Computed values

DFT-PBEsol gives BAl₃P₃Sb [Amm2] a mean atomic volume of 19.9 Å³ per atom.
r2SCAN+rVV10 predicts that NbS2 [R-3m] (at 1 GPa) has a mean atomic volume of 19.7 Å³ per atom.
AM05+U predicts that CdZn₂S₃ [R3m] has a mean atomic volume of 20.9 Å³ per atom.
hybrid DFT (HSE06) predicts that TiP [Fm-3m] has a mean atomic volume of 15.1 Å³ per atom.
DFT-PBEsol gives ordered Sc₀.₅In₀.₅N [P3m1] a mean atomic volume of 14.7 Å³ per atom.
DFT-PBEsol gives SrLa₂HfO₆ [R3] a mean atomic volume of 15.6 Å³ per atom.
hybrid DFT (HSE06) predicts that Y₂CuZnBi₂O₂ [P-4m2] has a mean atomic volume of 20.1 Å³ per atom.
DFT-PBEsol predicts that ordered BeS₀.₅Te₀.₅ [I-42d] has a mean atomic volume of 17.7 Å³ per atom.
MACE-MPA-0 (machine-learned potential) predicts that CdHg2In3Sb3Se3 [Cm] has a mean atomic volume of 33.6 Å³ per atom.
MN15 predicts that Ba2MgSeO6 [Fm-3m] has a mean atomic volume of 12.4 Å³ per atom.
DFT-PBEsol predicts that K2GeCl6 [I4/m] has a mean atomic volume of 25.6 Å³ per atom.
rVV10 predicts that Sn₂ZrF₈ [C2/m] (+2.4% biaxial strain in the (001) plane) has a mean atomic volume of 17.4 Å³ per atom.
WC predicts that FeSi [Pm-3m] has a mean atomic volume of 10.3 Å³ per atom.
DFT-PBEsol gives TiRhCoNi [Pmmm] a mean atomic volume of 12.1 Å³ per atom.
hybrid DFT (HSE06) gives ZrNi2Al [Fm-3m] a mean atomic volume of 14.0 Å³ per atom.
DFT (r2SCAN) gives InAl3N4 [Amm2] (+1.5% biaxial strain in the (001) plane) a mean atomic volume of 11.8 Å³ per atom.
DFT (r2SCAN) predicts that Ba₂AuTlO₄ [P4/mmm] has a mean atomic volume of 19.7 Å³ per atom.
AM05 gives Pb5S2Se2Te [R3m] (-2% uniaxial strain along [0001]) a mean atomic volume of 28.2 Å³ per atom.
DFT (r2SCAN) gives In₄BAs₂PSb₂ [Cm] (-2.4% biaxial strain in the (001) plane) a mean atomic volume of 26.0 Å³ per atom.
DFT (r2SCAN) predicts that K2AgSb [Cmcm] (-1.5% uniaxial strain along [100]) has a mean atomic volume of 33.9 Å³ per atom. In experiments on unstrained K2AgSb (C2221), the volume is 33.97 Å³/atom (diffraction).
r2SCAN+rVV10+SOC predicts that hexagonal WSi₂ (-0.5% uniaxial strain along [1-100]) has a mean atomic volume of 13.2 Å³ per atom. Measurements on unstrained WSi2 (I4/mmm) find a volume of 13.48 Å³/atom (diffraction).
N12 gives PdPtAgAl [I4/mmm] a mean atomic volume of 15.0 Å³ per atom.
hybrid DFT (HSE06) gives IrGe₂ [P6/mmm] a mean atomic volume of 15.9 Å³ per atom.
optPBE-vdW gives KMg4PAs2 [P4/mmm] a mean atomic volume of 25.0 Å³ per atom.